Ti3FeBe3Si2 [P-62m, #189]
functional: DFT-PBE
calculated bandgap: 0.0 eV

GaTaO4 [I41md, #109]
functional: DD-r2SCANH with spin-orbit coupling
DD-r2SCANH minimum direct gap minus fundamental gap: 0.00 eV

SmSI [P21/c]
functional: DFT-PBE
formation enthalpy: -1.8 eV/atom

VS [Cmcm]
functional: r2SCAN+rVV10
atomic volume: 16 Å³/atom
experiment: VS (P63/mmc): volume 14.21 Å³/atom (diffraction)

CsTl4I5 [I4/m]
functional: r2SCAN+rVV10
atomic volume: 45 Å³/atom

KB3F9(BF4) [R3, #146]
functional: DFT-r2SCAN
atomic volume: 14 Å³/atom

Li15Al2Si3 [R3m]
functional: DFT-PBE
atomic volume: 15 Å³/atom

PdPtTeO6 [P312, #149]
functional: DFT-r2SCAN
energy above the convex hull of competing phases: 17 meV per atom

Ga2B3P5O20 [C2]
functional: DFT-r2SCAN
calculated direct band gap: 6.39 eV

2H-BaMnO3 [P63/mmc, #194], double counting: following, kelvin: 600
functional: PBEsol+DMFT at 600 K, paramagnetic
DMFT band gap in the paramagnetic phase: 1.4 eV
maximum single-axis long-lived local moment of the paramagnetic phase from DMFT: 2.9 Bohr magnetons
largest single-axis instantaneous local moment from dynamical mean-field theory: 3.10 Bohr magnetons

Li10Fe9O19 [P-1, #2]
functional: r2SCAN+U
atomic volume: 9 Å³/atom

goethite (FeO(OH)) [Pnma, #62]
functional: DFT-PBE
formation enthalpy: -1.2 eV/atom
experiment: formation enthalpy -560.8 kJ/mol (powder, 298.15 K, acid-solution calorimetry)